{"formula": "TlY3N", "sg": "Pm-3m", "xc": "PBE", "D_calc [g/cm³]": 7.19, "energy above the convex hull of competing phases [meV/atom]": -97, "E_coh [eV per atom]": 4.94, "density of states at the Fermi level [per eV per atom]": 0.40}
{"formula": "FeUO4", "sg": "Pna21", "xc": "r2SCAN+U", "D_calc [g/cm³]": 7.77, "energy above the convex hull of competing phases [meV/atom]": 116}
{"formula": "InAu2Y2", "sg": "P4/mbm", "xc": "r2SCAN", "enthalpy of formation [eV per atom]": -0.91}
{"formula": "VTiO4", "sg": "P2_12_12_1", "xc": "HSE06", "calculated bandgap energy [eV]": 2.09}
{"formula": "UMgPt2", "sg": "Fm-3m", "xc": "r2SCAN", "magnetic moment [μB per atom]": 0.00}
{"formula": "VUNaO6", "sg": "P3", "xc": "HSE06", "calculated Eg^dir [eV]": 3.20}
{"formula": "Os2TaZrSi2", "sg": "Pmn2_1", "xc": "r2SCAN", "D_calc [g/cm³]": 12.72, "energy above the convex hull of competing phases [meV/atom]": 19, "E_coh [eV per atom]": 7.28, "density of states at the Fermi level [per eV per atom]": 0.43}
{"formula": "Ag7Ca2", "sg": "Cmcm", "xc": "r2SCAN", "enthalpy of formation [eV per atom]": -0.22, "measured": "formation enthalpy = -169.2 kJ/mol (Yb2Ag7 type, orthorhombic, solution calorimetry)"}